CoRhAs₂ (P3̄m1); HSE06; computed band-gap energy: 0.00 eV
RbAlSe₂O₈ (P3̄m1), under 12 GPa pressure; HSE06; computed band-gap energy: 5.57 eV
brownmillerite Sr₂Fe₂O₅ (Pbcm), uniaxially strained by +0.8% along [010]; r²SCAN; computed band-gap energy: 0.00 eV [measured: Sr2Fe2O5 (Ima2): band gap 2.0 eV (film, optical transmission edge)]
NaScS2 (R-3m), -1.5% uniaxial strain along [11-20]; GW (G₀W₀@HSE06); computed band-gap energy: 3.49 eV
AlNbO₄ (P2₁2₁2), (100) biaxial strain, ε_∥ = +1%, ε_⊥ = 0; GW (G₀W₀@r2SCAN); computed band-gap energy: 3.85 eV
Ge4SSe2Te (Pm), +4.5% shear strain between [010] and [100]; TASK; computed band-gap energy: 0.80 eV
Hf₃SiO₈ (I4̄2m); r²SCAN; computed band-gap energy: 5.15 eV
In₂Ga₃Al₃As₈ (P3m1), ordered P3m1 structure with 40% unlike-atom pairs; HSE12s; computed band-gap energy: 1.06 eV